Computed values

When ZrTaV4 in F-43m is calculated with mBEEF, the volume is 15.4 Å³ per atom. When Sn$_3$Se$_4$ in Pbam is calculated with HISS (remark: doubtful: it relaxed to a cell whose proportions differ from the given one's by over 8%), the volume is 29.8 Å³ per atom. When wolframite-type MgMoO4 in P2/c is calculated with optB86b-vdW, the volume is 10.9 Å³ per atom. Experiment gives MgMoO4 (C2/m) a volume of 13.23 Å³/atom (293 K, diffraction). We ran DFT-LDA on RuO$_4$ in C2/c (pressurized to 6 GPa) and found that its volume is 11.4 Å³ per atom. When hcp Ru in P63/mmc (+1.5% uniaxial strain along [0001]) is calculated with N12, the volume is 13.5 Å³ per atom. When unstrained Ru (P63/mmc) is measured, the volume is 13.57 Å³/atom (diffraction). We ran PET-OMAD-S (machine-learned potential) on MgNb$_2$Ir$_3$ in P4/mmm and found that its volume is 15.4 Å³ per atom. We ran PET-OMat-S (machine-learned potential) on Hf$_3$Te$_2$Se in R32 and found that its volume is 22.3 Å³ per atom. We ran DFT (r2SCAN) on ordered Mg$_{0.5}$Cd$_{0.5}$S in Pm and found that its volume is 25.8 Å³ per atom. When ZrIn6 in Fm-3m is calculated with DFT (PBEsol), the volume is 24.6 Å³ per atom. We ran MACE-MPA-0 (machine-learned potential) on Na$_2$SrCdCl$_6$ in Fm$\bar{3}$m and found that its volume is 32.1 Å³ per atom. When VPd$_2$Zn in P4/mmm is calculated with hybrid DFT (HSE06), the volume is 13.9 Å³ per atom. When Hf$_3$CO$_2$ in Immm (under biaxial strain of +2% in the (001) plane) is calculated with DFT (r2SCAN), the volume is 12.3 Å³ per atom.